DFT results

| Crystal | Space group | Case | Theory | Remark | Result | observed |
|---|---|---|---|---|---|---|
| Sc2PtGe | P21/m | - | r²SCAN, harmonic | - | RMS displacement of Ge along one axis at 298 K (r2SCAN) 0.0974 angstrom | - |
| hexagonal WC | P-6m2 | (30-31) surface | r2SCAN | - | surface energy 4.00 J m-2 | WC (P-6m2): mean surface energy 2.8 J/m² |
| Zn3Te2Se | No. 9 | - | Boltzmann equation in r²SCAN+rVV10 | - | relative coherence contribution to the lattice thermal conductivity at 300 K (BTE, r2SCAN) 2.00 %; r2SCAN Boltzmann-transport lattice thermal conductivity anisotropy (highest/lowest direction) at 300 K 1.14; lattice contribution to the thermal conductivity along the least conducting axis at 300 K, calculated by solving the BTE with the r²SCAN functional 10.03 W/(m·K); mean relative phonon linewidth at 300 K (BTE, r2SCAN) 0.90 %; isotropic average of the lattice thermal conductivity tensor at 300 K (Boltzmann transport, r2SCAN meta-GGA) 10.76 W/(m·K) | - |
| Sc3SbTe3 | No. 221 | - | r²SCAN+rVV10 | - | incompressibility 62 GPa | - |
| GeSi2Te6 | No. 15 | - | derived from AMSET without the carriers' screening of phonons (r²SCAN's bands fitted to HSE06's, with spin-orbit coupling), and from the phonons' Boltzmann equation (r²SCAN+rVV10) | - | ZT_max (p-type, T = 600 K, κph scaled from 300 K) 0.578 | - |
| tetragonal Ba2YCu3O6 | P4/mmm | - | r²SCAN+U | - | mass density 6.12 g/cm³; energy relative to competing phases -10 meV per atom | density 6.19 g/cm³ (tetragonal oxygen-defect perovskite, single crystal, X-ray density from cell, single-crystal X-ray diffraction) |
| BaSe2S | No. 113 | - | Boltzmann equation in r²SCAN | - | relative coherence contribution to the lattice thermal conductivity at 300 K (BTE, r2SCAN) 9.49 %; κL,max/κL,min (r2SCAN, 300 K) 1.14; κ_lat along the lowest-conductivity axis (T = 300 K, r²SCAN) 0.98 W/(m·K); r2SCAN average phonon linewidth-to-frequency ratio at 300 K 3.6 %; isotropic average of the lattice thermal conductivity tensor at 300 K (Boltzmann transport, r2SCAN meta-GGA) 1.08 W/(m·K) | - |
| gamma-Fe2SiO4 | - | - | r²SCAN+U with the gap of HSE06, with independent particles | - | film extinction coefficient at 248 nm 0.14; thin-film refractive index (n) at λ = 248 nm 2.13 | - |
| MoPrN2 | No. 62 | - | r2SCAN | 4f moments left out | total magnetic moment per atom 0.00 μB/atom | - |
| ZnErCsTe3 | No. 63 | - | HSEsol | - | mass density 5.94 g/cm³; energy relative to competing phases -21 meV per atom | density 5.916 g/cm³ (orthorhombic, 153 K, calculated from X-ray cell) |
| ordered Mg0.5Zn0.5S | No. 33 | - | r²SCAN+rVV10, without spin-orbit coupling, over all directions | - | effective mass of electrons 0.25 mₑ | - |
| Cr2Sb2O11 | No. 166 | - | r²SCAN+U with the gap of HSE06, with independent particles | - | film extinction coefficient at 193 nm 1.10; thin-film refractive index (n) at λ = 193 nm 1.93 | - |
| Mg3Nd | No. 225 | - | PBEsol | - | room-temperature resistivity 20.5 μΩ·cm | - |
| Na2Ni3P2O10H2 | No. 12 | - | r²SCAN+U | - | largest atom-resolved magnetic moment 1.69 μ_B; μ_0M_s 0.00 T; magnetic energy difference ΔE = E_other − EFM (lowest-energy other order) -3 meV per magnetic atom | - |
| In3ScO6 | No. 146 | - | r²SCAN+rVV10 | - | average volume per atom 12.4 Å³/atom | - |
| BiAlCdTe | No. 31 | - | r²SCAN+rVV10 | - | modulus of elasticity in shear 19 GPa; Young modulus 50 GPa | - |
| In5CuSe4S4 | No. 111 | - | AMSET without the carriers' screening of phonons (r²SCAN's bands fitted to HSE06's, with spin-orbit coupling) | - | electron mobility at 600 K (AMSET) 84 cm²/Vs; (S²σ)_max (n-type, T = 600 K, AMSET) 4.0 μW/(cm K²); n-type Seebeck coefficient S (10¹⁹ cm⁻³, 600 K, AMSET) -186 μV/K; maximum figure of merit zT under electron doping at 600 K using an assumed lattice thermal conductivity 0.20; AMSET electron mobility along the second-best axis at 600 K 86 cm²/Vs; intrinsic electron–polar-phonon scattering rate at 600 K 99.0 per ps | - |
| BeCsCl3 | No. 160 | - | r²SCAN+rVV10 | - | formation energy -2.00 eV/atom | - |
| Pd3Te2 | Cmcm | (130) surface | r²SCAN+rVV10 | - | surface energy 0.77 J m-2 | - |
| ScY2N3 | No. 164 | - | Boltzmann equation in r²SCAN+rVV10 | - | relative coherence contribution to the lattice thermal conductivity at 300 K (BTE, r2SCAN) 3.00 %; r2SCAN Boltzmann-transport lattice thermal conductivity anisotropy (highest/lowest direction) at 300 K 1.07; lattice contribution to the thermal conductivity along the least conducting axis at 300 K, calculated by solving the BTE with the r²SCAN functional 12.79 W/(m·K); mean relative phonon linewidth at 300 K (BTE, r2SCAN) 1.90 %; isotropic average of the lattice thermal conductivity tensor at 300 K (Boltzmann transport, r2SCAN meta-GGA) 13.35 W/(m·K) | - |
| In8Pd6Li | No. 148 | (0001)-oriented surface | r2SCAN | - | surface energy 0.99 J m-2 | - |
| Y2CaO4 | No. 227 | - | r2SCAN | - | modulus of elasticity in shear 49 GPa; Young modulus 131 GPa | - |
| Heusler InMnNi2 | - | - | r2SCAN | - | average volume per atom 13.7 Å³/atom | volume 14.01 Å³/atom (diffraction) |
| Ti4N | No. 65 | - | r²SCAN+DMFT at 600 K with no U on the anions | - | ratio of DMFT to DFT optical spectral weight up to 0.5 eV 93 %; visible light transmittance of a 10 nm metal film (DMFT) 22 %; solar absorptance αs of a planar surface (DMFT) 45.2 %; absorption coefficient at a wavelength of 5000 nm from dynamical mean-field theory 22.6 per μm; reflectance at a wavelength of 5000 nm from dynamical mean-field theory 81 %; energy gap of the paramagnetic phase in the DMFT optical-response calculation 0.0 eV | - |
| Sc2Ti2O7 | C2/m | - | r²SCANh | - | static dielectric constant 14.5 | - |
| L10 NiPt | P4/mmm | - | r²SCAN+rVV10 | - | average volume per atom 13.0 Å³/atom | - |
| rhombohedral NdAl3B4O12 | - | - | r²SCANh | - | average volume per atom 9.1 Å³/atom | - |
| AlNdGe | No. 109 | - | r2SCAN | - | mass density 6.06 g/cm³; energy relative to competing phases -62 meV per atom; total density of states (TDOS) at EF 0.06 per eV per atom | - |
| olivine-type Mg2SiSe4 | - | - | r²SCAN with the gap of HSE06, with independent particles | - | film extinction coefficient at 193 nm 1.64; thin-film refractive index (n) at λ = 193 nm 2.58 | - |
| ThCu2Ba2S5 | No. 12 | - | r2SCAN | - | mass density 5.49 g/cm³; energy relative to competing phases -45 meV per atom; E_coh 5.06 eV/atom | - |
| MnCd6O8 | No. 225 | - | r²SCAN+U | - | average volume per atom 13.2 Å³/atom | - |
| LaTlSe2 | No. 166 | - | HSE06 | - | calculated VBM–CBM gap 2.08 eV | - |